DFT results

## baddeleyite-type O2Ti in No. 14
MACE-MPA-0 (machine-learned potential) results
volume: 10.0 Å³/atom
lab value: volume 8.68 Å³/atom (diffraction)

## Ga2LaPt3 in No. 191, under biaxial strain of +2% in the (0001) plane
r2SCAN+rVV10 results
density of states within about 0.2 eV of the Fermi level: 0.352 states/eV per atom
energy relative to the unstrained cell: 11.97 meV/atom
mean in-plane stress, positive in tension: 5.152 GPa

## layered perovskite K2La2O10Ti3, under biaxial strain of -0.8% in the (110) plane
DFT-PBE results
theoretical band gap: 2.06 eV
lab value: unstrained K2La2O10Ti3 (I4/mmm): band gap 3.5 eV

## Mo2S5Se3W2 in No. 156, (0001) plane strained biaxially by +3.6%, remaining dimensions unchanged
r2SCAN+D3(BJ) results
theoretical band gap: 0.00 eV

## GeNi4Si in No. 187
DFT-PBEsol results
volume: 11.0 Å³/atom

## AgCu2Sn in No. 225
PET-MAD-S 1.6 (machine-learned potential) results
lowest optical phonon at the zone centre (negative if imaginary): 100.6 cm⁻¹

## S in No. 152
PET-OMAD-S+D3(BJ) (machine-learned potential) results
remark: doubtful: it relaxed to a cell whose proportions differ from the given one's by over 8%
shear modulus (Hill average): 12.42 GPa
Young's modulus (Hill average): 32.45 GPa
elastic constant C11: 30.75 GPa
elastic constant C12: 15.69 GPa
elastic constant C13: 21.26 GPa
elastic constant C33: 117.4 GPa
lab value: S (Fddd): Young's modulus 19.5 GPa; S (orthorhombic, Fddd): shear modulus 5.3 GPa (single crystal, 298 K, isotropic aggregate value)

## CuTa in No. 187
DFT-PBE results
density of states within about 0.2 eV of the Fermi level: 0.601 states/eV per atom
mean Fermi velocity: 4.910 10⁵ m/s

## Ag2W3 in No. 69, under biaxial strain of +2.4% in the (100) plane
DFT-PBEsol results
longest distance from Ag to its first shell of neighbours: 3.323 Å
strain normal to the (100) plane: -2.358 %

## CdHgSe4Zn2 in No. 156
Stillinger-Weber (force field) results
volume: 25.2 Å³/atom

## alpha-CsPbI3 in Pm-3m, at 1 GPa
PET-MAD-S 1.6+D3(BJ) (machine-learned potential) results
volume: 47.4 Å³/atom
lab value: CsPbI3 (Pnma) at ambient pressure: volume 44.39 Å³/atom (293 K, diffraction)

## CoCuPd in No. 164, under biaxial strain of -1.5% in the (0001) plane
DFT-PBEsol results
lattice constant a: 2.572 Å
lattice constant c: 12.68 Å
density: 10.47 g/cm³
mean distance to the nearest neighbour: 2.537 Å
shortest distance from Cu to its first shell of neighbours: 2.502 Å
longest distance from Cu to its first shell of neighbours: 2.644 Å

## CdI2, two-dimensional structure
DFT-PBE results
lowest optical phonon at the zone centre (negative if imaginary): 51.64 cm⁻¹

## HfTa3C4 in C2/m
RPBE results
theoretical band gap: 0.00 eV

## HfPtSe4 in No. 10
PBE+D3(BJ) results
volume: 22.4 Å³/atom

## GeSi in No. 8
DFT-PBE results
volume: 22.0 Å³/atom

## Al4C4Hf in No. 164
RPBE results
remark: doubtful: it includes the strain energy of another functional's geometry
formation energy: -0.35 eV/atom

## α-Ti in No. 194
DFT-PBE results
volume: 17.5 Å³/atom
lab value: volume 17.66 Å³/atom (diffraction)

## P2Pd in No. 15
DFT-r2SCAN results
lowest optical phonon at the zone centre (negative if imaginary): 122.4 cm⁻¹

## BaO in P4/nmm, on the lattice of PbO
rev-vdW-DF2 results
mean electron effective mass: 0.42 m_e
lab value: unstrained BaO (phase not stated): electron mass 0.86 m_e (500 to 700 K, polaron, Hall mobility)

## MgO4Ti2 in No. 227
DFT-PBE results
volume: 11.1 Å³/atom

## PbSi3 in No. 156
DFT-PBE results
volume: 25.0 Å³/atom

## CCrNTi in No. 8, under 4.5 GPa
CHGNet 0.3.0 (machine-learned potential) results
volume: 9.0 Å³/atom

## ScInN2 in R-3m
PET-OMat-S (machine-learned potential) results
bulk modulus: 176 GPa